Computed values

[PBE] Ba2TiSnO6 [#99]: computed Eg = 2.28 eV
[HSE06@PBE] ordered Ge0.25Si0.75 [#115]: computed Eg = 0.89 eV
[PBE] ordered Ge0.5Sn0.5SSe, two-dimensional structure: computed Eg = 0.29 eV
[r2SCAN] ZrMoC2 [P4/mmm], -0.75% biaxial strain in the (001) plane: computed Eg = 0.00 eV
[PBE+rVV10L] ordered NiGe0.25Si0.75 [#6], +1% uniaxial strain along [010]: computed Eg = 0.00 eV
[GW (G0W0@PBEsol)] K2TaBiO6 [#225]: computed Eg = 1.87 eV
[HSE06@PBE] MgCdZnTe3 [#156]: computed Eg = 1.81 eV
[HSE06] ordered Cd0.4Zn0.6S0.8Se0.2 [#160], at 1 GPa: computed Eg = 2.39 eV
[PBE0] HfSn3O8 [#111]: computed Eg = 4.10 eV
[HSE06] AgSbSe2 [#156], at 6 GPa: computed Eg = 0.41 eV [experiment: AgSbSe2 (Fm-3m) at ambient pressure: band gap 0.58 eV (298 K)]
[PBEsol] Nb4VC5 [R-3m], +1% biaxial strain in the (11-20) plane: computed Eg = 0.00 eV
[HSE06] InGaS2 [P-3m1]: computed Eg = 1.93 eV
[SCAN] Li2ZrF6 [#162], +1% biaxial strain in the (0001) plane, other dimensions held: computed Eg = 7.60 eV
[PBE+U] ordered Ti0.5Zr0.5O2 [#65], on the lattice of HfZrO4: computed Eg = 2.00 eV [experiment: unstrained Ti0.5Zr0.5O2 (alloy, Pbcn): band gap 3.65 eV (diffuse reflectance at room temperature)]
[r2SCAN+rVV10] NdMn2Si2 [#139], +2.25% uniaxial strain along [110]: computed Eg = 0.00 eV
[LAK] KScZr2O6 [#25]: computed Eg = 4.11 eV
[PBEsol+D3(BJ)] GaN5O14 [#82], +4.5% biaxial strain in the (001) plane: computed Eg = 1.07 eV
[HSE06@PBE] GeC3O8 [#5], +4.5% biaxial strain in the (001) plane: computed Eg = 6.43 eV
[r2SCAN] RuMo [#65]: computed Eg = 0.00 eV [experiment: Mo0.5Ru0.5 (alloy): band gap 0 eV (a metal, no gap)]
[optB88-vdW] Hf3Al3C5 [P63/mmc], +2% biaxial strain in the (0001) plane, other dimensions held: computed Eg = 0.00 eV
[HSEsol] InScSTe2, two-dimensional structure: computed Eg = 0.76 eV
[PBE+D3(BJ)] ordered Hf0.75Ti0.25Se2 [#12], +4.5% shear strain between [100] and [010]: computed Eg = 0.00 eV
[MS2] Ni3AgCu2Sn2 [#25]: computed Eg = 0.00 eV
[PBEsol+U] WTiO4 [#119], +3% biaxial strain in the (001) plane, other dimensions held: computed Eg = 0.00 eV